DFT results

Formula	Symmetry	System	Theory	Result	observed
calcium magnesium silicide	F-43m	-	DD-r2SCANH	computed lowest direct band-gap energy E_dir 1.741 eV	CaMgSi (Pnma): band gap = 0.26 eV (photoemission)
anatase titania	I4_1/amd	(100) biaxial strain, ε = +2%	r2SCAN0	computed lowest direct band-gap energy E_dir 5.026 eV	unstrained TiO2 (anatase, I41/amd): smallest direct gap = 3.5 eV
Mg3Hf2ZrO9	Cmmm	-	AK13	computed lowest direct band-gap energy E_dir 3.508 eV	-
CdBe4S2Se3	R3m	-	HSE06 hybrid DFT	computed lowest direct band-gap energy E_dir 3.316 eV	-
Cs2CdSnBr6	Fm-3m	on the lattice of Cs2CdSnCl6	MS2	computed lowest direct band-gap energy E_dir 2.031 eV	-
InGa7Se6S2	P3m1	-	optB86b-vdW	computed lowest direct band-gap energy E_dir 0.851 eV	-
HfSi2GeO8	Cmm2	-	HSEsol	computed lowest direct band-gap energy E_dir 4.540 eV	-
GeSi3O8	Cmmm	-	GW (G0W0@r2SCAN)	computed lowest direct band-gap energy E_dir 7.203 eV	-
AlPbO3	P-31m	-	LAK	computed lowest direct band-gap energy E_dir 0.608 eV	-
hexagonal cadmium(II) telluride	-	under +3% shear between [11-20] and [1-100]	HSE06 hybrid DFT	computed lowest direct band-gap energy E_dir 1.478 eV; strain energy per atom 1.382 meV atom⁻¹; shearing stress 0.421 GPa	CdTe (P63mc): band gap = 1.47 eV (film, UV-Vis absorption)
ordered Cd0.75Zn0.25Se	P3m1	-	HISS	computed lowest direct band-gap energy E_dir 2.035 eV	-
SrBi2O4	C2/m	-	HISS+SOC	computed lowest direct band-gap energy E_dir 4.194 eV	-
BaAg2TiF8	P2/m	external pressure of 4 GPa	TASK	computed lowest direct band-gap energy E_dir 2.278 eV	-
ordered CaS0.75Se0.25	P4/mmm	-	HSE06 hybrid DFT	computed lowest direct band-gap energy E_dir 3.240 eV	-
ordered PbSe0.2Te0.8	C2/m	(010) biaxial strain, ε = +1%	HSE06 hybrid DFT	computed lowest direct band-gap energy E_dir 1.109 eV; strain energy per atom 1.700 meV atom⁻¹; average in-plane stress (σ_xx + σ_yy)/2 (tensile > 0) 0.809 GPa	-
B1 lead(II) telluride	-	ε_[111] = +2.4%, uniaxial	HSE06 hybrid DFT	computed lowest direct band-gap energy E_dir 1.162 eV; strain energy per atom 2.631 meV atom⁻¹; uniaxial stress σ (positive in tension) 1.033 GPa	unstrained PbTe (rocksalt, Fm-3m): smallest direct gap = 0.32 eV (300 K)